Calculated properties

We ran r2SCAN+D3(BJ) on the (100) surface of CaBe2Ge2 (P4/nmm) (10.1 Å film) and found that its E_vac − EF is 4.2 eV.
We ran r2SCAN meta-GGA on the (11-20) surface of ordered Cd0.5Hg0.5Se (P3m1) (8.8 Å film) and found that its EA is 4.6 eV.
When the (110) surface of RuRhAl2 (P4/mmm) (4.2 Å film) is calculated with r2SCAN meta-GGA, the surface energy per unit area is 2.5 J m⁻².
When CuAu-ordered InGaSb2 (P-4m2) is calculated with PET-OMat-S (machine-learned potential), the compression modulus is 39 GPa.
We ran DFT-LDA on a (001) slab of magnesia (about 8 Å thick, with Se for the outermost O) and found that its ⟨dNN⟩ is 2.348 Å, its z_max − z_min of the atomic positions is 10.64 Å and its minimum distance d_min from a substitution site to any atom in the rest of the slab is 2.711 Å.
We ran GGA-PBE on the (010) surface of titanium orthosilicate (Cmmm) (9.4 Å film) and found that its ionization potential is 7.3 eV.
We ran vdW-DF-C09 on the (110) surface of aluminum antimonide (8.7 Å film) (remark: doubtful: it includes the strain energy of another functional's geometry) and found that its surface energy per unit area is 0.8 J m⁻².
When the (010) surface of zirconium germanate (Cmmm) (16.7 Å film) is calculated with GGA-PBEsol, the ⟨dNN⟩ is 1.936 Å, the film thickness (nucleus to nucleus) is 15.95 Å and the shortest interatomic distance is 1.848 Å.
When the (110) surface of CuInTe2 (I-42d) (4.5 Å film) is calculated with GGA-PBE, the EA is 3.9 eV.
We ran r2SCAN+rVV10 on the neutral point defect V_O in β-cristobalite silicon dioxide (I-42d) (24-atom cell, O-rich) (remark: doubtful: it includes the strain energy of another functional's geometry) and found that its E_form is 5.6 eV.
We ran GGA-PBE on a (001) slab of Mg2Zn (about 10 Å thick ({0001} on the underlying hexagonal axes), with In for the outermost Mg) and found that its ⟨dNN⟩ is 2.871 Å, its z_max − z_min of the atomic positions is 8.048 Å and its minimum distance d_min from a substitution site to any atom in the rest of the slab is 2.932 Å.
We ran GGA-PBE on ordered Al0.375In0.625N (Cm) and found that its calculated electronic band gap is 0.8 eV.
We ran revPBE+D3(BJ) on NaGaSi2O6 (C2/c) (remark: doubtful: it includes the strain energy of another functional's geometry) and found that its ΔHf is -2.4 eV/atom.
When tungsten mononitride (P6_3mc) is calculated with GGA-PBEsol, the average volume per atom is 12 Å^3/atom. In experiments on WN (P-6m2), the volume is 10.23 Å³/atom (diffraction).
When a sheet of MgBrI is calculated with GGA-PBEsol, the ionization potential is 6.2 eV.
We ran GGA-PBEsol on the neutral point defect V_H (next to 2 Cs and 4 Rb) in ordered Cs0.25Rb0.75H (Pm-3m) (32-atom cell) and found that its mean radial shift ⟨Δr⟩ of the defect's first neighbours (negative if inward) is 0.115 Å and its largest host-atom relaxation distance is 0.139 Å.
When the (010) surface of WMo2 (Fmmm) (6.7 Å film) is calculated with r2SCAN meta-GGA, the DOS within ~0.2 eV of EF is 0.842 states/eV per atom.
When the (100) surface of NiCu6 (C2/m) (8.3 Å film) is calculated with r2SCAN meta-GGA, the DOS within ~0.2 eV of EF is 0.403 states/eV per atom.
When the (10-10) surface of SrAs (P-62m) (14.3 Å film) is calculated with GGA-PBE, the E_vac − EF is 2.1 eV.
When the (100) surface of SrCa2MgPb2 (Pmn21) (7.6 Å film) is calculated with GGA-PBE, the EA is 3.4 eV.
When the (010) surface of VW3Si8 (Immm) (3.9 Å film) is calculated with r2SCAN+rVV10, the DOS within ~0.2 eV of EF is 1.002 states/eV per atom.
When the (110) surface of chalcopyrite AgGaS2 (I-42d) (4.1 Å film) is calculated with PBE0@PBE, the calculated minimum direct energy gap is 4.479 eV. Experimentally, bulk AgGaS2 (I-42d) has a band gap of 2.7 eV (77 K, photoluminescence excitation).
When the (11-20) surface of B2NP (R3m) (5.8 Å film) is calculated with GGA-PBE, the surface energy per unit area is -0.1 J m⁻².
We ran GGA-PBEsol on the (010) surface of CdBiO2Br (P2_1/m) (6.3 Å film) and found that its surface energy per unit area is 0.5 J m⁻².
We ran GGA-PBE on the (101) surface of cobalt distannide (I4/mcm) (8.2 Å film) and found that its DOS within ~0.2 eV of EF is 0.704 states/eV per atom.
We ran r2SCAN meta-GGA on the (11-20) surface of SrZrO2 (R3m) (3.6 Å film) and found that its calculated electronic band gap is 0.0 eV.
When a nanosheet of iron(II) chloride (R-3m) (3 layers) is calculated with PW91, the E_vac − EF is 5.5 eV.
We ran rev-vdW-DF2 on a nanosheet of indium(I) bromide (Cmcm) (3 layers) and found that its cleaving energy is 0.3 J m⁻².
We ran PBE+D4 on Al4B4N4AsP3 (P-6m2) (remark: doubtful: it includes the strain energy of another functional's geometry) and found that its ΔHf is -0.4 eV/atom.
When ordered Mo0.5W0.5O3 (P4mm) is calculated with AM05 (remark: doubtful: it includes the strain energy of another functional's geometry), the formation energy referenced to the P4/nmm phases of WO3 and MoO3 is 3.417 meV atom⁻¹.
When Au substituting for Pb in PbSe (I4/mmm) (under +1% of biaxial strain in the (001) plane, 25% Au) is calculated with GGA-PBEsol, the unit cell dimension a is 4.407 Å, the cell parameter along the c axis is 5.744 Å, the mean dopant-site bond length (CN = 6) is 2.967 Å and the change in average atomic volume is -5.378 %.
When Ti substituting for V in YVO4 (I41/amd) (1 in 6) is calculated with WC, the total magnetization of the cell is 1 μB and the highest spin moment of any atom is 0.169 μB.